Calculations on Ga5ScN6 (P3m1) with DFT-PBE yield a volume of 12.2 Å³ per atom.

Calculations on cubic NiV<sub>2</sub> (#225) (at 6 gigapascals) with PET-OMat-S (machine-learned potential) yield a volume of 14.0 Å³ per atom.

With MACE-MPA-0 (machine-learned potential), we obtain for InGaAl2N4 (P-42m) a volume of 12.1 Å³ per atom.

Calculations on monoclinic Al<sub>3</sub>As<sub>2</sub>Sb (#10) with DFT-PBEsol yield a volume of 19.8 Å³ per atom.

Calculations on hexagonal ReMo<sub>3</sub>S<sub>4</sub>Se<sub>4</sub> (#187) ((0001) in-plane biaxial strain of +2%) with PBE+D3(BJ) yield a volume of 19.1 Å³ per atom.

Calculations on cubic AgHf<sub>3</sub> (#221) with PET-OMat-S (machine-learned potential) yield a volume of 20.9 Å³ per atom.

Calculations on rock-salt vanadium mononitride (#225) with GFN1-xTB (tight binding) yield a volume of 8.3 Å³ per atom. Experiment gives it a volume of 8.79 Å³/atom (diffraction).

With DFT-PBEsol, we obtain for tetragonal ZnPtY (#107) a volume of 18.6 Å³ per atom.

With DFT (LDA), we obtain for trigonal MoTaS<sub>3</sub>Se (#156) (-1% [1-100] uniaxial strain) a volume of 18.1 Å³ per atom.

With DFT-r2SCAN, we obtain for cubic PtCu<sub>3</sub> (#225) a volume of 12.6 Å³ per atom.

With DFT-r2SCAN, we obtain for 2H-aluminium phosphide a volume of 20.5 Å³ per atom.

With DFT (LDA), we obtain for Au3Cu (Pm-3m) (+1% uniaxial strain along [001]) a volume of 15.6 Å³ per atom. When unstrained Au3Cu (Pm-3m) is measured, the volume is 15.76 Å³/atom (diffraction).

With DFT (LDA), we obtain for β-mercuric sulfide (#216) a volume of 24.7 Å³ per atom. Experimentally, it has a volume of 25.05 Å³/atom (diffraction).

With DFT (LDA), we obtain for orthorhombic ordered In<sub>0.75</sub>Ga<sub>0.25</sub> (#65) a volume of 23.1 Å³ per atom.

Calculations on cubic Fe<sub>4</sub>LaP<sub>12</sub> (#204) with DFT (LDA) yield a volume of 13.5 Å³ per atom. In experiments on Fe4LaP12 (Im-3), the volume is 14.13 Å³/atom (diffraction).

Calculations on monoclinic MoWS<sub>3</sub>Se (#8) ((100) in-plane biaxial strain of +1.5%) with PBE+D3(BJ) yield a volume of 18.2 Å³ per atom.

Calculations on rhombohedral Co<sub>3</sub>PtSiS<sub>2</sub> (#166) (at 5 gigapascals) with DFT-PBEsol yield a volume of 12.7 Å³ per atom.

With SevenNet-0 (machine-learned potential), we obtain for rhombohedral CdCaLi<sub>4</sub>Ge<sub>2</sub> (#166) ((0001) in-plane biaxial strain of -2%) a volume of 17.6 Å³ per atom.

With DFT-PBE, we obtain for open-framework Si (Si24) (Cmcm) (at 4 GPa) a volume of 21.0 Å³ per atom. Measurements on Si (Fd-3m) at ambient pressure find a volume of 20.02 Å³/atom (300 K, diffraction).

With EAM (force field), we obtain for orthorhombic AlMo<sub>2</sub>W (#40) (+1.2% [001] uniaxial strain) a volume of 16.6 Å³ per atom.

Calculations on orthorhombic ordered Na<sub>0.25</sub>Rb<sub>0.75</sub>H (#47) (+1% [010] uniaxial strain) with CHGNet 0.3.0 (machine-learned potential) yield a volume of 23.7 Å³ per atom.

Calculations on HfZrO4 (P21) with DFT-PBEsol yield a volume of 11.1 Å³ per atom.

Calculations on CdSnSe2 (R-3m) with PET-OMat-S (machine-learned potential) yield a volume of 25.9 Å³ per atom.

With DFT-PBEsol, we obtain for monoclinic Al<sub>3</sub>Cu<sub>3</sub>Ag<sub>2</sub> (#12) a volume of 14.1 Å³ per atom.

Calculations on rhombohedral ZnCuO<sub>2</sub> (#160) with MACE-MPA-0 (machine-learned potential) yield a volume of 12.1 Å³ per atom.

Calculations on orthorhombic IrRu<sub>3</sub> (#25) with DFT-PBEsol yield a volume of 13.5 Å³ per atom.

Calculations on ilmenite-type manganese metagermanate with PET-OMat-S (machine-learned potential) yield a volume of 10.9 Å³ per atom. In the lab, MnGeO3 (Pbca) shows a volume of 12.07 Å³/atom (diffraction).

Calculations on InGa2N3 (P63/mcm) with DFT (LDA) yield a volume of 16.3 Å³ per atom.

Calculations on rhombohedral CrCuAsI (#160) ((0001) in-plane biaxial strain of +2%) with DFT-PBE yield a volume of 23.3 Å³ per atom.

With DFT-PBEsol, we obtain for tetragonal Nb<sub>2</sub>SrBaO<sub>6</sub> (#123) (at 10 gigapascals) a volume of 12.6 Å³ per atom.

Calculations on trigonal Cd<sub>4</sub>SSe<sub>2</sub>Te (#156) ((0001) in-plane biaxial strain of +1%) with DFT-PBEsol yield a volume of 29.1 Å³ per atom.

Calculations on cubic ordered Si<sub>0.5</sub>Sn<sub>0.5</sub> (#225) with PET-OMat-S (machine-learned potential) yield a volume of 22.7 Å³ per atom.